Computed values

IrRu7 [Fm-3m]
functional: DFT-PBEsol
N(E) within ~0.2 eV of E_F: 0.966 states/eV per atom
isotropic shear modulus μ (Hill approximation): 221.1 GPa
Young's modulus (Voigt–Reuss–Hill average): 547.8 GPa
elastic stiffness coefficient c11: 554.1 GPa
elastic stiffness coefficient c12: 247.5 GPa
elastic stiffness coefficient c44: 282.6 GPa

cubic Laves phase TiCo2
functional: DFT-HSE06
lowest optical phonon frequency at Γ (imaginary shown as negative): -77.63 cm⁻¹

PbSnSe2 [P4/mmm], -0.8% (001) biaxial strain
functional: DFT-r2SCAN
lowest optical phonon frequency at Γ (imaginary shown as negative): -71.52 cm⁻¹

NbSiP [P4/nmm]
functional: vdW-DF-C09
remark: without LO-TO splitting
highest phonon wavenumber at q = 0 (without LO–TO splitting): 471 cm⁻¹

Sc2AlN3 [Pmmm]
functional: DFT (LDA)
remark: doubtful: the gap is so narrow that the bands may be inverted
hole effective mass (harmonic mean over directions): 0.289 m0

CaAs2 [P2_1/m]
functional: HSEsol
remark: doubtful: the k-points may have missed a band edge, or a crossing of bands
calculated minimum vertical band gap: 0.172 eV

1T-MnO2 [P-3m1]
functional: PBEsol+SOC
largest local magnetic moment (spin contribution): 2.825 μ_B
largest magnitude of the atomic orbital moment μ_L: 0.018 μ_B
experiment: MnO2 (P42/mnm): ordered moment = 2.34 μB (for Mn)

RhAsSe [P2_13]
functional: DFT-r2SCAN
lowest optical phonon frequency at Γ (imaginary shown as negative): 128.6 cm⁻¹
lattice thermal conductivity (κ_xx + κ_yy + κ_zz)/3 at 300 K: 25.98 W/(m K)
average lattice thermal conductivity of the isotopically pure crystal at 300 K: 27.82 W/(m K)

AgCuZnSiTe4 [I-4]
functional: PET-OMAD-S (machine-learned potential)
volume: 27.7 Å³/atom

CaTi2O5 [C2]
functional: GFN1-xTB (tight binding)
volume: 9.6 Å³/atom

ordered Sn0.125Ge0.25Si0.625 [P3m1]
functional: DFT-PBEsol
lowest optical phonon frequency at Γ (imaginary shown as negative): 44.94 cm⁻¹

mercury(II) cyanamide [P2_1/c], +1.5% (010) biaxial strain
functional: rVV10
remark: without LO-TO splitting
highest phonon wavenumber at q = 0 (without LO–TO splitting): 2030 cm⁻¹

Cu2ZnHfS4 [I-42m]
functional: optB88-vdW
volume: 20.3 Å³/atom

lanthanum scandate [P6_3/mmc]
functional: r2SCAN+rVV10
ΔH_f: -3.78 eV/atom

AgCuGa2Se4 [I-4], at 6 GPa
functional: DFT (LDA)
remark: without LO-TO splitting
highest phonon wavenumber at q = 0 (without LO–TO splitting): 286 cm⁻¹

LiBaSeH [P4/nmm]
functional: DFT-HSE06
CBM effective mass: 0.40 m0

Mg3Sc2Ru [P4/mmm]
functional: DFT (LDA)
N(E) within ~0.2 eV of E_F: 0.451 states/eV per atom

Ga3B2As4Sb [Imm2]
functional: SCAN
N(E) within ~0.2 eV of E_F: 0.036 states/eV per atom

ordered HgSe0.4Te0.6 [I-4m2]
functional: DFT-PBEsol
lowest optical phonon frequency at Γ (imaginary shown as negative): 16.33 cm⁻¹

ordered Mg0.6Zn0.4Te [I-4m2], +2.25% uniaxial deformation along [001]
functional: AM05
orientationally averaged electronic relative permittivity ε_r,∞: 6.740
static refractive index n(0) averaged over directions: 2.596
double refraction (n_e − n_o): -0.043

ordered Sn0.5Si0.5P [I-42d]
functional: vdW-DF
remark: without LO-TO splitting
highest phonon wavenumber at q = 0 (without LO–TO splitting): 449 cm⁻¹

In3Ga2AlP6 [Pmm2]
functional: PET-OMat-S (machine-learned potential)
remark: without LO-TO splitting
highest phonon wavenumber at q = 0 (without LO–TO splitting): 420 cm⁻¹

ZrAu2Zn [P4/mmm]
functional: DFT-PBEsol
remark: doubtful
unscreened plasma frequency along c: 5.268 eV

KBrCl2 [R-3m]
functional: DFT (LDA)
θ_D from elastic constants: 179.4 K